hematite (Fe₂O₃), (0001) plane strained biaxially by +3%; rSCAN (remark: doubtful: the run may have ended in a false, metastable or unconverged electronic or spin state); largest on-site spin moment 4.013 μ_B [lab value: unstrained Fe2O3 (α, corundum, R-3c): ordered moment = 5 μB (for Fe, approximate, neutron diffraction)]
Ga₃PtRh₂V₃ [P6̄2m, hexagonal]; DFT (PBE); largest on-site spin moment 0.000 μ_B
CoSeO4F [C2/c]; r2SCAN meta-GGA; largest on-site spin moment 3.090 μ_B
Ti₂MoHfO₈ [Cmm2, orthorhombic]; HSE06 hybrid DFT; largest on-site spin moment 0.992 μ_B
MnGaSr₂O₅F [Pmmm, orthorhombic], under +1.5% shear between [100] and [001]; DFT (PBEsol) (remark: not the ground state); largest on-site spin moment 2.327 μ_B; energy difference ΔE with respect to the unstrained lattice 0.914 meV per atom; shear stress 1.734 GPa
Cr₂Lu₃Si₃ [Cmcm, orthorhombic]; DFT (PBE); largest on-site spin moment 2.150 μ_B
Fe₂MgRb₃F₉ [P6₃/mmc, hexagonal]; r2SCAN meta-GGA; largest on-site spin moment 3.690 μ_B
CrCuO₂ [C2/m, monoclinic]; HSE03; largest on-site spin moment 2.870 μ_B [lab value: CrCuO2 (R-3m): ordered moment = 2.8 μB (single crystal, for Cr, 5 K, neutron diffraction)]